formula; symmetry; case; method; remark; calculated minimum direct band gap [eV]; experiment
monoclinic Al4 As1 P2 Sb1; Cm, monoclinic; -; WC; -; 0.823; -
ZnO; F-43m; -; B3LYP; -; 2.654; band gap 3.27 eV (zinc blende)
orthorhombic O6 Si2 Ti1; C222, orthorhombic; -; r2SCAN0; -; 7.031; -
Ga1 In1 S1 Se1; -; 2D slab; WC; -; 2.021; -
HfSiO4; I41/amd; +3.6% uniaxial strain along [100]; optB88-vdW; -; 5.230; -
tetragonal Hf1 Li1 O6 Sc1 Zr1; I-4, tetragonal; -; RPBE; -; 3.020; -
monoclinic N8 Pb1 Si5; Pm, monoclinic; -; GFN1-xTB (tight binding); -; 2.153; -
rhombohedral ordered Ge0.9Si0.1; R3m, rhombohedral; -; HSE; -; 0.919; -
monoclinic Cd1 Pb1 S2; Cm, monoclinic; keeping the PbCdSe2 lattice; GGA-PBE; doubtful: a control may not isolate what it is meant to, or may not be quite as described; 1.533; -
trigonal Al1 As2 Ga2 P1; P3m1, trigonal; -1.5% (11-20) biaxial strain; DFT-LDA; -; 1.089; -
hexagonal BN; -; -; GW (G0W0@LDA); -; 5.033; BN (hexagonal (layered), P63/mmc): smallest direct gap 6.42 eV (film, 300 K, photocurrent excitation spectroscopy)
monoclinic Al2 Mg3 N4; C2/c, monoclinic; -1.2% uniaxial strain parallel to [100]; GGA-PBEsol; -; 2.788; -